DFT results

SrGeO3 (Pm-3m) by PBE0 -> volume 10.9 Å^3/atom; vs measured: SrGeO3 (C2/c): volume 15.91 Å³/atom (293 K, diffraction)
RaCaF4 (Cmc21) by r²SCAN+rVV10 -> volume 18.0 Å^3/atom
Ho₂LaS₄ (Cmcm) by DFT-r2SCAN -> volume 23.7 Å^3/atom
MnZnLi₂F₆ (R3) by DFT-r2SCAN -> volume 10.6 Å^3/atom
BiO2 (C2/c) by DFT-r2SCAN -> volume 14.3 Å^3/atom; vs measured: volume 13.98 Å³/atom (diffraction)
ZrTeS (P3m1) by r²SCAN+rVV10 -> volume 27.0 Å^3/atom
Ga₁₆Ir₇Sc₆ (Fm-3m) by DFT-r2SCAN -> volume 16.2 Å^3/atom
Pt₃Hf (Pmmn) by DFT-r2SCAN -> volume 16.2 Å^3/atom; vs measured: Pt3Hf (P63/mmc): volume 15.83 Å³/atom (diffraction)
CuNb₂ (P4/nmm) by DFT-r2SCAN -> volume 16.1 Å^3/atom
Al₅S₈ (F-43m) by r²SCAN+rVV10 -> volume 18.4 Å^3/atom
Ba3ThTe7 (Imm2) by r²SCAN+rVV10 -> volume 38.4 Å^3/atom
VNa₂KO₄ (I-42m) by r²SCAN+rVV10 -> volume 14.6 Å^3/atom